## La3YS6 (space group R-3), temperature: 300
DFT-PBEsol results
maximum directional κ_lat at T = 300 K from the phonon BTE with PBEsol force constants: 3.58 W m⁻¹ K⁻¹
average lattice thermal conductivity of the isotopically pure crystal at 300 K (BTE, PBEsol): 3.32 W m⁻¹ K⁻¹
relative contribution of four-phonon processes to the scattering of heat-carrying modes at 300 K, from the Boltzmann transport equation with the PBEsol functional: 6.4 %
Λ50 (PBEsol phonon BTE, 300 K): 62.9 nm
a-axis lattice thermal conductivity at 300 K (BTE, PBEsol): 3.58 W m⁻¹ K⁻¹
lattice thermal conductivity along the b axis at 300 K from the Boltzmann transport equation with PBEsol: 3.58 W m⁻¹ K⁻¹

## tetragonal CaLi2SiO4 (space group I-42m, No. 121), temperature: 300
DFT-PBEsol results
maximum directional κ_lat at T = 300 K from the phonon BTE with PBEsol force constants: 7.84 W m⁻¹ K⁻¹
average lattice thermal conductivity of the isotopically pure crystal at 300 K (BTE, PBEsol): 7.01 W m⁻¹ K⁻¹
relative contribution of four-phonon processes to the scattering of heat-carrying modes at 300 K, from the Boltzmann transport equation with the PBEsol functional: 13.9 %
Λ50 (PBEsol phonon BTE, 300 K): 17.6 nm
a-axis lattice thermal conductivity at 300 K (BTE, PBEsol): 7.84 W m⁻¹ K⁻¹
lattice thermal conductivity along the b axis at 300 K from the Boltzmann transport equation with PBEsol: 7.84 W m⁻¹ K⁻¹

## grattarolaite (Fe3O7P), temperature: 300
DFT-PBEsol results
remark: without scattering by spins
maximum directional κ_lat at T = 300 K from the phonon BTE with PBEsol force constants: 3.27 W m⁻¹ K⁻¹
average lattice thermal conductivity of the isotopically pure crystal at 300 K (BTE, PBEsol): 3.27 W m⁻¹ K⁻¹
a-axis lattice thermal conductivity at 300 K (BTE, PBEsol): 3.27 W m⁻¹ K⁻¹
lattice thermal conductivity along the b axis at 300 K from the Boltzmann transport equation with PBEsol: 3.27 W m⁻¹ K⁻¹
κ_lat,c (300 K, BTE, PBEsol): 3.26 W m⁻¹ K⁻¹

## trigonal SnTi2O6 (space group P-31m, No. 162), temperature: 300, grain: 20
DFT-PBEsol results
maximum directional κ_lat at T = 300 K from the phonon BTE with PBEsol force constants: 7.28 W m⁻¹ K⁻¹
average lattice thermal conductivity of the isotopically pure crystal at 300 K (BTE, PBEsol): 7.18 W m⁻¹ K⁻¹
relative contribution of four-phonon processes to the scattering of heat-carrying modes at 300 K, from the Boltzmann transport equation with the PBEsol functional: 13.4 %
Λ50 (PBEsol phonon BTE, 300 K): 47.6 nm
a-axis lattice thermal conductivity at 300 K (BTE, PBEsol): 7.28 W m⁻¹ K⁻¹
lattice thermal conductivity along the b axis at 300 K from the Boltzmann transport equation with PBEsol: 7.28 W m⁻¹ K⁻¹

## chalcopyrite GaAgS2, temperature: 300
DFT-PBEsol results
maximum directional κ_lat at T = 300 K from the phonon BTE with PBEsol force constants: 1.38 W m⁻¹ K⁻¹
average lattice thermal conductivity of the isotopically pure crystal at 300 K (BTE, PBEsol): 1.34 W m⁻¹ K⁻¹
relative contribution of four-phonon processes to the scattering of heat-carrying modes at 300 K, from the Boltzmann transport equation with the PBEsol functional: 33.5 %
Λ50 (PBEsol phonon BTE, 300 K): 15.4 nm
a-axis lattice thermal conductivity at 300 K (BTE, PBEsol): 1.38 W m⁻¹ K⁻¹
lattice thermal conductivity along the b axis at 300 K from the Boltzmann transport equation with PBEsol: 1.38 W m⁻¹ K⁻¹
measured: thermal conductivity 1.5 W/(m K) (in the basal plane, 300 K)

## monoclinic SnCdCu2SeS3 (space group Cm, No. 8), temperature: 300
DFT-PBEsol results
remark: without scattering by electrons
maximum directional κ_lat at T = 300 K from the phonon BTE with PBEsol force constants: 6.64 W m⁻¹ K⁻¹
average lattice thermal conductivity of the isotopically pure crystal at 300 K (BTE, PBEsol): 6.14 W m⁻¹ K⁻¹
a-axis lattice thermal conductivity at 300 K (BTE, PBEsol): 6.64 W m⁻¹ K⁻¹
lattice thermal conductivity along the b axis at 300 K from the Boltzmann transport equation with PBEsol: 6.53 W m⁻¹ K⁻¹
κ_lat,c (300 K, BTE, PBEsol): 5.65 W m⁻¹ K⁻¹

## triclinic ZnCu2GeTeS3 (space group P1, No. 1), temperature: 300
DFT-PBEsol results
maximum directional κ_lat at T = 300 K from the phonon BTE with PBEsol force constants: 7.63 W m⁻¹ K⁻¹
average lattice thermal conductivity of the isotopically pure crystal at 300 K (BTE, PBEsol): 7.40 W m⁻¹ K⁻¹
relative contribution of four-phonon processes to the scattering of heat-carrying modes at 300 K, from the Boltzmann transport equation with the PBEsol functional: 14.2 %
Λ50 (PBEsol phonon BTE, 300 K): 147.9 nm
a-axis lattice thermal conductivity at 300 K (BTE, PBEsol): 7.18 W m⁻¹ K⁻¹
lattice thermal conductivity along the b axis at 300 K from the Boltzmann transport equation with PBEsol: 7.49 W m⁻¹ K⁻¹

## CaPtO3 (space group Cmcm), temperature: 300
DFT-PBEsol results
maximum directional κ_lat at T = 300 K from the phonon BTE with PBEsol force constants: 42.32 W m⁻¹ K⁻¹
average lattice thermal conductivity of the isotopically pure crystal at 300 K (BTE, PBEsol): 24.74 W m⁻¹ K⁻¹
relative contribution of four-phonon processes to the scattering of heat-carrying modes at 300 K, from the Boltzmann transport equation with the PBEsol functional: 5.3 %
Λ50 (PBEsol phonon BTE, 300 K): 44.5 nm
a-axis lattice thermal conductivity at 300 K (BTE, PBEsol): 42.32 W m⁻¹ K⁻¹
lattice thermal conductivity along the b axis at 300 K from the Boltzmann transport equation with PBEsol: 10.83 W m⁻¹ K⁻¹

## Cu2HgSnSeS3 (space group Cm), temperature: 300
DFT-PBEsol results
remark: without scattering by electrons
maximum directional κ_lat at T = 300 K from the phonon BTE with PBEsol force constants: 2.49 W m⁻¹ K⁻¹
average lattice thermal conductivity of the isotopically pure crystal at 300 K (BTE, PBEsol): 2.22 W m⁻¹ K⁻¹
a-axis lattice thermal conductivity at 300 K (BTE, PBEsol): 2.44 W m⁻¹ K⁻¹
lattice thermal conductivity along the b axis at 300 K from the Boltzmann transport equation with PBEsol: 2.49 W m⁻¹ K⁻¹
κ_lat,c (300 K, BTE, PBEsol): 1.95 W m⁻¹ K⁻¹

## zinc blende CdSe, temperature: 300
DFT-PBEsol results
maximum directional κ_lat at T = 300 K from the phonon BTE with PBEsol force constants: 8.49 W m⁻¹ K⁻¹
average lattice thermal conductivity of the isotopically pure crystal at 300 K (BTE, PBEsol): 8.81 W m⁻¹ K⁻¹
relative contribution of four-phonon processes to the scattering of heat-carrying modes at 300 K, from the Boltzmann transport equation with the PBEsol functional: 44.0 %
Λ50 (PBEsol phonon BTE, 300 K): 187.7 nm
a-axis lattice thermal conductivity at 300 K (BTE, PBEsol): 8.49 W m⁻¹ K⁻¹
lattice thermal conductivity along the b axis at 300 K from the Boltzmann transport equation with PBEsol: 8.49 W m⁻¹ K⁻¹
measured: CdSe (hexagonal, point group 6mm, P63mc): thermal conductivity 6.2 W/(m K) (single crystal, in the basal plane, 293 K)

## tetragonal ordered AlSb0.5As0.5 (space group I-42d, No. 122), temperature: 300
DFT-PBEsol results
maximum directional κ_lat at T = 300 K from the phonon BTE with PBEsol force constants: 30.80 W m⁻¹ K⁻¹
average lattice thermal conductivity of the isotopically pure crystal at 300 K (BTE, PBEsol): 30.34 W m⁻¹ K⁻¹
relative contribution of four-phonon processes to the scattering of heat-carrying modes at 300 K, from the Boltzmann transport equation with the PBEsol functional: 15.9 %
Λ50 (PBEsol phonon BTE, 300 K): 377.2 nm
a-axis lattice thermal conductivity at 300 K (BTE, PBEsol): 30.80 W m⁻¹ K⁻¹
lattice thermal conductivity along the b axis at 300 K from the Boltzmann transport equation with PBEsol: 30.80 W m⁻¹ K⁻¹

## hexagonal antiperovskite BiBa3N, temperature: 300
DFT-PBEsol results
maximum directional κ_lat at T = 300 K from the phonon BTE with PBEsol force constants: 2.34 W m⁻¹ K⁻¹
average lattice thermal conductivity of the isotopically pure crystal at 300 K (BTE, PBEsol): 1.28 W m⁻¹ K⁻¹
relative contribution of four-phonon processes to the scattering of heat-carrying modes at 300 K, from the Boltzmann transport equation with the PBEsol functional: 15.2 %
Λ50 (PBEsol phonon BTE, 300 K): 8.2 nm
a-axis lattice thermal conductivity at 300 K (BTE, PBEsol): 0.74 W m⁻¹ K⁻¹
lattice thermal conductivity along the b axis at 300 K from the Boltzmann transport equation with PBEsol: 0.74 W m⁻¹ K⁻¹

## tetragonal La4NaS5 (space group I4/m, No. 87), temperature: 300
DFT-PBEsol results
remark: without scattering by electrons; metallic, and in good metals electrons carry most of the heat; the lattice part leaves out scattering by electrons, so may be too high
maximum directional κ_lat at T = 300 K from the phonon BTE with PBEsol force constants: 22.73 W m⁻¹ K⁻¹
average lattice thermal conductivity of the isotopically pure crystal at 300 K (BTE, PBEsol): 16.58 W m⁻¹ K⁻¹
a-axis lattice thermal conductivity at 300 K (BTE, PBEsol): 13.45 W m⁻¹ K⁻¹
lattice thermal conductivity along the b axis at 300 K from the Boltzmann transport equation with PBEsol: 13.45 W m⁻¹ K⁻¹
κ_lat,c (300 K, BTE, PBEsol): 22.73 W m⁻¹ K⁻¹

## monoclinic Zn3Te2Se (space group Cc, No. 9), temperature: 300
DFT-PBEsol results
maximum directional κ_lat at T = 300 K from the phonon BTE with PBEsol force constants: 10.23 W m⁻¹ K⁻¹
average lattice thermal conductivity of the isotopically pure crystal at 300 K (BTE, PBEsol): 10.13 W m⁻¹ K⁻¹
relative contribution of four-phonon processes to the scattering of heat-carrying modes at 300 K, from the Boltzmann transport equation with the PBEsol functional: 15.6 %
Λ50 (PBEsol phonon BTE, 300 K): 147.1 nm
a-axis lattice thermal conductivity at 300 K (BTE, PBEsol): 10.19 W m⁻¹ K⁻¹
lattice thermal conductivity along the b axis at 300 K from the Boltzmann transport equation with PBEsol: 9.22 W m⁻¹ K⁻¹

## monoclinic Zn3SeS2 (space group Cc, No. 9), temperature: 300
DFT-PBEsol results
maximum directional κ_lat at T = 300 K from the phonon BTE with PBEsol force constants: 18.82 W m⁻¹ K⁻¹
average lattice thermal conductivity of the isotopically pure crystal at 300 K (BTE, PBEsol): 18.32 W m⁻¹ K⁻¹
relative contribution of four-phonon processes to the scattering of heat-carrying modes at 300 K, from the Boltzmann transport equation with the PBEsol functional: 16.6 %
Λ50 (PBEsol phonon BTE, 300 K): 237.1 nm
a-axis lattice thermal conductivity at 300 K (BTE, PBEsol): 18.32 W m⁻¹ K⁻¹
lattice thermal conductivity along the b axis at 300 K from the Boltzmann transport equation with PBEsol: 15.93 W m⁻¹ K⁻¹

## tetragonal Nb2AcCsO7 (space group P4/mmm, No. 123), temperature: 300
DFT-PBEsol results
maximum directional κ_lat at T = 300 K from the phonon BTE with PBEsol force constants: 2.90 W m⁻¹ K⁻¹
average lattice thermal conductivity of the isotopically pure crystal at 300 K (BTE, PBEsol): 2.18 W m⁻¹ K⁻¹
relative contribution of four-phonon processes to the scattering of heat-carrying modes at 300 K, from the Boltzmann transport equation with the PBEsol functional: 20.5 %
Λ50 (PBEsol phonon BTE, 300 K): 2.0 nm
a-axis lattice thermal conductivity at 300 K (BTE, PBEsol): 2.90 W m⁻¹ K⁻¹
lattice thermal conductivity along the b axis at 300 K from the Boltzmann transport equation with PBEsol: 2.90 W m⁻¹ K⁻¹

## monoclinic Sr3Ge2P4 (space group P21/c, No. 14), temperature: 300
DFT-PBEsol results
maximum directional κ_lat at T = 300 K from the phonon BTE with PBEsol force constants: 4.34 W m⁻¹ K⁻¹
average lattice thermal conductivity of the isotopically pure crystal at 300 K (BTE, PBEsol): 3.84 W m⁻¹ K⁻¹
relative contribution of four-phonon processes to the scattering of heat-carrying modes at 300 K, from the Boltzmann transport equation with the PBEsol functional: 4.6 %
Λ50 (PBEsol phonon BTE, 300 K): 56.7 nm
a-axis lattice thermal conductivity at 300 K (BTE, PBEsol): 3.76 W m⁻¹ K⁻¹
lattice thermal conductivity along the b axis at 300 K from the Boltzmann transport equation with PBEsol: 3.40 W m⁻¹ K⁻¹

## rock-salt MgSe (space group Fm-3m), temperature: 300
DFT-PBEsol results
maximum directional κ_lat at T = 300 K from the phonon BTE with PBEsol force constants: 10.97 W m⁻¹ K⁻¹
average lattice thermal conductivity of the isotopically pure crystal at 300 K (BTE, PBEsol): 11.28 W m⁻¹ K⁻¹
relative contribution of four-phonon processes to the scattering of heat-carrying modes at 300 K, from the Boltzmann transport equation with the PBEsol functional: 21.1 %
Λ50 (PBEsol phonon BTE, 300 K): 89.5 nm
a-axis lattice thermal conductivity at 300 K (BTE, PBEsol): 10.97 W m⁻¹ K⁻¹
lattice thermal conductivity along the b axis at 300 K from the Boltzmann transport equation with PBEsol: 10.97 W m⁻¹ K⁻¹

## LaWN3 (space group R3c), temperature: 300, grain: 20
DFT-PBEsol results
maximum directional κ_lat at T = 300 K from the phonon BTE with PBEsol force constants: 6.43 W m⁻¹ K⁻¹
average lattice thermal conductivity of the isotopically pure crystal at 300 K (BTE, PBEsol): 6.40 W m⁻¹ K⁻¹
relative contribution of four-phonon processes to the scattering of heat-carrying modes at 300 K, from the Boltzmann transport equation with the PBEsol functional: 5.6 %
Λ50 (PBEsol phonon BTE, 300 K): 10.2 nm
a-axis lattice thermal conductivity at 300 K (BTE, PBEsol): 6.43 W m⁻¹ K⁻¹
lattice thermal conductivity along the b axis at 300 K from the Boltzmann transport equation with PBEsol: 6.43 W m⁻¹ K⁻¹

## chalcopyrite SnZnP2, temperature: 300
DFT-PBEsol results
maximum directional κ_lat at T = 300 K from the phonon BTE with PBEsol force constants: 39.93 W m⁻¹ K⁻¹
average lattice thermal conductivity of the isotopically pure crystal at 300 K (BTE, PBEsol): 44.88 W m⁻¹ K⁻¹
relative contribution of four-phonon processes to the scattering of heat-carrying modes at 300 K, from the Boltzmann transport equation with the PBEsol functional: 19.9 %
Λ50 (PBEsol phonon BTE, 300 K): 497.7 nm
a-axis lattice thermal conductivity at 300 K (BTE, PBEsol): 38.56 W m⁻¹ K⁻¹
lattice thermal conductivity along the b axis at 300 K from the Boltzmann transport equation with PBEsol: 38.56 W m⁻¹ K⁻¹
measured: thermal conductivity 4.2 W/(m K) (polycrystal, 300 K, flash thermal diffusivity)

## ringwoodite (Mg2SiO4), temperature: 300, grain: 20
DFT-PBEsol results
maximum directional κ_lat at T = 300 K from the phonon BTE with PBEsol force constants: 30.19 W m⁻¹ K⁻¹
average lattice thermal conductivity of the isotopically pure crystal at 300 K (BTE, PBEsol): 31.12 W m⁻¹ K⁻¹
relative contribution of four-phonon processes to the scattering of heat-carrying modes at 300 K, from the Boltzmann transport equation with the PBEsol functional: 3.8 %
Λ50 (PBEsol phonon BTE, 300 K): 58.5 nm
a-axis lattice thermal conductivity at 300 K (BTE, PBEsol): 30.19 W m⁻¹ K⁻¹
lattice thermal conductivity along the b axis at 300 K from the Boltzmann transport equation with PBEsol: 30.19 W m⁻¹ K⁻¹
measured: Mg2SiO4 (forsterite, Pnma): thermal conductivity 3 W/(m K) (ceramic, approximate typical value)

## rhombohedral GaInZnO4 (space group R3m, No. 160), temperature: 300
DFT-PBEsol results
maximum directional κ_lat at T = 300 K from the phonon BTE with PBEsol force constants: 23.35 W m⁻¹ K⁻¹
average lattice thermal conductivity of the isotopically pure crystal at 300 K (BTE, PBEsol): 21.46 W m⁻¹ K⁻¹
relative contribution of four-phonon processes to the scattering of heat-carrying modes at 300 K, from the Boltzmann transport equation with the PBEsol functional: 7.0 %
Λ50 (PBEsol phonon BTE, 300 K): 133.5 nm
a-axis lattice thermal conductivity at 300 K (BTE, PBEsol): 23.35 W m⁻¹ K⁻¹
lattice thermal conductivity along the b axis at 300 K from the Boltzmann transport equation with PBEsol: 23.35 W m⁻¹ K⁻¹

## rhombohedral NiMgLa2O6 (space group R-3, No. 148), temperature: 300
DFT-PBEsol results
maximum directional κ_lat at T = 300 K from the phonon BTE with PBEsol force constants: 2.49 W m⁻¹ K⁻¹
average lattice thermal conductivity of the isotopically pure crystal at 300 K (BTE, PBEsol): 2.20 W m⁻¹ K⁻¹
relative contribution of four-phonon processes to the scattering of heat-carrying modes at 300 K, from the Boltzmann transport equation with the PBEsol functional: 20.0 %
Λ50 (PBEsol phonon BTE, 300 K): 2.2 nm
a-axis lattice thermal conductivity at 300 K (BTE, PBEsol): 2.02 W m⁻¹ K⁻¹
lattice thermal conductivity along the b axis at 300 K from the Boltzmann transport equation with PBEsol: 2.02 W m⁻¹ K⁻¹

## orthorhombic LaRb2Cl5 (space group Pnma, No. 62), temperature: 300
DFT-PBEsol results
maximum directional κ_lat at T = 300 K from the phonon BTE with PBEsol force constants: 0.60 W m⁻¹ K⁻¹
average lattice thermal conductivity of the isotopically pure crystal at 300 K (BTE, PBEsol): 0.47 W m⁻¹ K⁻¹
relative contribution of four-phonon processes to the scattering of heat-carrying modes at 300 K, from the Boltzmann transport equation with the PBEsol functional: 15.9 %
Λ50 (PBEsol phonon BTE, 300 K): 7.9 nm
a-axis lattice thermal conductivity at 300 K (BTE, PBEsol): 0.40 W m⁻¹ K⁻¹
lattice thermal conductivity along the b axis at 300 K from the Boltzmann transport equation with PBEsol: 0.60 W m⁻¹ K⁻¹